DFT results

* Hf2TiC3 [P-3m1], (10-10) surface, 11.1 Å film: DFT (PBE) theoretical band-gap energy 0.00 eV
* SnPb(11-20) surface [R-3m, #166], 10.2 Å thick film: DFT (PBEsol) theoretical band-gap energy 0.00 eV
* Pt2Zr2SeS7, 2D sheet: r2SCAN meta-GGA theoretical band-gap energy 1.21 eV
* InGaAlAs3, (010) film, about 10 Å thick ({100} on the underlying tetragonal axes), with P for the outermost As: HSE06@PBE theoretical band-gap energy 1.45 eV
* Ti (titanium) [Fm-3m, #225], (110) surface, 10.0 Å thick film: r2SCAN meta-GGA theoretical band-gap energy 0.00 eV [experimental value: bulk Ti (hexagonal): band gap = 0 eV (a metal, no gap)]
* 3C-aluminium nitride(110) surface, 10.8 Å thick film: HSE06@PBE theoretical band-gap energy 3.88 eV [experimental value: bulk AlN (zinc blende, F-43m): band gap = 5.34 eV (indirect)]
* galena (lead monosulfide), (110) surface, 4.2 Å thick film: HSE06 hybrid DFT theoretical band-gap energy 2.49 eV [experimental value: bulk PbS (Fm-3m): band gap = 0.4 eV (298 K)]
* 2H epsilon-gallium monoselenide, 2D sheet, 4 ML: PBE+D3(BJ) theoretical band-gap energy 1.12 eV [experimental value: GaSe (two tetralayers, P-6m2): band gap = 3.0 eV (few layers, film, 2 layers, 77 K, STS)]